Simulation summary

With vdW-DF2, we obtain for orthorhombic ordered Ba0.5Sr0.5PtNi in Imm2, no. 44 a volume of 21.5 Å³ per atom.
With DFT-r2SCAN, we obtain for monoclinic CsRb2InBr3Cl in Pm, no. 6 (under biaxial strain of -0.8% in the (001) plane) a volume of 40.7 Å³ per atom.
With DFT-PBEsol, we obtain for tetragonal Ta4Nb2Mo5W in I4/mmm, no. 139 a volume of 16.3 Å³ per atom.
With PET-MAD-S 1.6 (machine-learned potential), we obtain for D022 TaAl3 in I4/mmm a volume of 15.6 Å³ per atom. Experimentally, it has a volume of 15.75 Å³/atom (293 K, diffraction).
With vdW-DF-cx, we obtain for cubic antiperovskite Mg3NSb (under biaxial strain of +1.6% in the (001) plane) a volume of 17.3 Å³ per atom.
Calculations on Rb2AuH in R-3m with DFT-r2SCAN yield a volume of 34.3 Å³ per atom.
With MACE-MPA-0 (machine-learned potential), we obtain for rhombohedral YCuO3 in R-3c, no. 167 a volume of 11.0 Å³ per atom.
With r2SCAN+rVV10, we obtain for tetragonal Sc2CrAuC in P4/mmm, no. 123 (P = 4 GPa) a volume of 15.5 Å³ per atom.
Calculations on Ti2Pt2NiCuAl2 in P-4m2 (at 2.5 GPa) with DFT-r2SCAN yield a volume of 13.9 Å³ per atom.
With DFT-HSE06, we obtain for trigonal Cs2PbF6 in P-3m1, no. 164 a volume of 20.8 Å³ per atom.
Calculations on cubic MgAl in Pm-3m, no. 221 with DFT-r2SCAN yield a volume of 18.9 Å³ per atom.
With AM05, we obtain for orthorhombic Sr2MgSb2 in Cmc2_1, no. 36 a volume of 33.5 Å³ per atom.